Computed values

We ran PW91 on SiGe (Pm) (uniaxially strained by -0.8% along [010]) (remark: doubtful: the gap is so narrow that the bands may be inverted) and found that its CBM effective mass is 0.39 m_0.

When CoVTe4 (P-6m2) is calculated with rev-vdW-DF2, the density of electronic states g(E) within roughly 0.2 eV on either side of the Fermi level is 0.658 states/eV per atom, the spin polarization near the Fermi level is -35.71 % and the largest atomic spin magnetic moment is 0.740 μB.

When Lu2MnS4 thiospinel is calculated with PBEsol, the cell volume per atom is 22.2 Å3/atom. Experiment gives it a volume of 23.26 Å³/atom (diffraction).

We ran HSE06+D3(BJ) on Mg2SiO4 (P-3m1) (-1.5% biaxial strain in the (10-10) plane) and found that its theoretical electronic band gap is 6.74 eV. When unstrained Mg2SiO4 (forsterite, olivine, Pnma) is measured, the band gap is 8.8 eV (approximate).